First-principles data

With rev-vdW-DF2+U, we obtain for ZrTiGe₂O₈ (Immm, no. 71) (P = 5 GPa) a calculated smallest direct gap of 1.545 eV.

With HSE06, we obtain for h-boron nitride (P6₃/mmc, no. 194) (+2.4% (0001) biaxial strain, out-of-plane dimension fixed) a calculated smallest direct gap of 5.791 eV. When BN (hexagonal (h-BN), P63/mmc) is measured, the smallest direct gap is 6.45 eV (film, doped, 300 K, photocurrent excitation spectroscopy).

Calculations on YGaN₂ (P4̄m2, no. 115) (+1% [100] uniaxial strain, lateral dimensions fixed) with LDA yield a calculated smallest direct gap of 1.785 eV.

With PBE0, we obtain for Mg₂ZnO₃ (Cmcm, no. 63) a calculated smallest direct gap of 5.194 eV.

Calculations on Mg₂SiO₄ (magnesium orthosilicate) (Fd3̄m, no. 227) with MVS yield a calculated smallest direct gap of 6.310 eV. When Mg2SiO4 (forsterite, Pnma) is measured, the band gap is 8.8 eV.

Calculations on NaCaLaF₆ (P3, no. 143) with HISS yield a calculated smallest direct gap of 10.79 eV.

Calculations on Cs₂Se (cesium selenide) (Fm3̄m, no. 225) with HSE06 yield a calculated smallest direct gap of 3.178 eV.

With DD-RSH-CAM, we obtain for Mg4InGaSb2N8 (Pm) a calculated smallest direct gap of 2.925 eV.

With r²SCAN+D3(BJ)+SOC, we obtain for K3Na6As2P (Immm) a calculated smallest direct gap of 1.236 eV.

With HSE06+D3(BJ), we obtain for GaCl₃ (gallium trichloride) (R3̄, no. 148) (P = 3 GPa) a calculated smallest direct gap of 5.447 eV.

With HSE12, we obtain for ordered InP₀.₈Sb₀.₂ (I4̄m2, no. 119) (biaxially strained by -2% in the (001) plane) a calculated smallest direct gap of 0.954 eV.

With DD-PBE0, we obtain for K2Pb2Se3 (C2/m) a calculated smallest direct gap of 2.158 eV.

With HSE06, we obtain for Rb2CdBr4 (I4/mmm) (on the lattice of Rb2CrBr4) a calculated smallest direct gap of 4.013 eV.

With HSE06, we obtain for InN (indium nitride) (F4̄3m, no. 216) a calculated smallest direct gap of 0.483 eV. As measured, InN (F-43m) has a band gap of 0.61 eV (zincblende, direct).

Calculations on LiCdGaTe3 (Cm) with HSE06 yield a calculated smallest direct gap of 1.664 eV.

Calculations on magnesium aluminate spinel (Fd3̄m, no. 227) ([111] axis strained uniaxially by -1.2%) with RS-DDH yield a calculated smallest direct gap of 8.796 eV.

With HSE06, we obtain for ScAuO2 (R-3m) (+2% biaxial strain in the (0001) plane) a calculated smallest direct gap of 3.099 eV.

Calculations on LaOH (R-3m) with HSE06 yield a calculated smallest direct gap of 4.817 eV.

Calculations on CuIrSnS4 (Imma) with r²SCAN+D3(BJ) yield a calculated smallest direct gap of 0.993 eV.

With MGGAC, we obtain for Sn4S7Se (R3m) a calculated smallest direct gap of 1.838 eV.

Calculations on antiperovskite Li₃SeF with DD-RSH-CAM yield a calculated smallest direct gap of 6.045 eV.

Calculations on Ga₂ScAsS₃ (Cm, no. 8) with HSE06 yield a calculated smallest direct gap of 1.804 eV.

Calculations on GaSF (R3m, no. 160) (P = 4 GPa) with DD-RSH-CAM yield a calculated smallest direct gap of 5.876 eV.

With PBEsol, we obtain for ScAl₂N₃ (I4̄m2, no. 119) (P = 2.5 GPa) a calculated smallest direct gap of 2.376 eV.